Calculations on the (110) facet of OsRuB₄ (Pmm2) (4.9 Å film) with GGA-PBEsol yield a surface energy of 2.46 J m-2. Calculations on the (10-10) facet of hexagonal zinc telluride (P6₃mc) (11.3 Å film) with WC yield a VBM depth below vacuum of 5.27 eV. When ZnTe (F-43m) is measured, the ionisation energy is 5.79 eV. Calculations on a neutral Ge vacancy (site 2 of 6) in Ge3C (P3m1) (32-atom cell, Ge-rich) with LDA (remark: doubtful: it includes the strain energy of another functional's geometry) yield an E_form of 0.63 eV. Calculations on a sheet of 3R-MoS2 (R3m) (3 layers) with HSE06@PBE yield a computed band gap of 1.57 eV. Calculations on Pd on the Cu site (site 1 of 3) in CoCu₅ (P-3m1) (20% Pd) with GGA-PBEsol yield an electronic DOS in a window of about ±0.4 eV centered on the Fermi energy of 0.641 states/eV per atom, a near-E_F spin polarization of -47.10 %, a net spin magnetization integrated over the cell of 1.891 μ_B and a highest spin magnetic moment among all atomic sites of 1.815 μ_B. Calculations on diantimony trisulfide (R-3m) with r²SCAN+D4 (remark: doubtful: it includes the strain energy of another functional's geometry) yield an E_form of -0.29 eV per atom. Measurements on Sb2S3 (Pnma) find a formation enthalpy of -36 kcal/mol (298 K). With GGA-PBEsol, we obtain for the (101) facet of L10 NiFe (10.1 Å film) a surface energy of 2.52 J m-2. With GGA-PBE, we obtain for Nb on the Ti site (site 3 of 3) in HfTi₃Si₄ (Pm) (16.7% Nb) an electronic DOS in a window of about ±0.4 eV centered on the Fermi energy of 0.393 states/eV per atom. Calculations on Bi substituting for Nb in NbWSe3Te (P3m1) (1 in 4) with PBE+D3(BJ) yield an electronic DOS in a window of about ±0.4 eV centered on the Fermi energy of 0.416 states/eV per atom. With r²SCAN, we obtain for the (100) facet of K₃AuGe₄ (Pmmn) (9.9 Å film) (remark: doubtful: so small a gap may close between the k-points) a computed band gap of 0.06 eV. With GGA-PBEsol, we obtain for Ni₃Sn (P6₃/mmc) an E_form of -0.23 eV per atom. As measured, it has a formation enthalpy of -93.8 kJ/mol, or -0.243 eV per atom. Calculations on FeCoPtNi (P2/m) with SevenNet-l3i5 (machine-learned potential) yield a Hill shear modulus of 68.67 GPa, a Hill-averaged Young's modulus of 184.6 GPa and a Voigt-Reuss-Hill Poisson ratio ν_VRH of 0.344. Calculations on a sheet of rhombohedral germanium(II) selenide (2 layers) with rev-vdW-DF2 (remark: doubtful) yield an average interlayer spacing of 4.532 angstrom. Calculations on VWN₂ (Imm2) with GGA-PBE yield a lowest optical phonon frequency at Γ (imaginary shown as negative) of 235.0 cm^-1. With PET-OMat-S (machine-learned potential), we obtain for SnGeSiN₄ (P2₁/m) (remark: without LO-TO splitting) a top zone-centre optical mode of 935 cm^-1. Calculations on the (11-20) surface of YScO3 (R3c) (11.1 Å film) with LDA yield an electron affinity (EA) of 2.65 eV.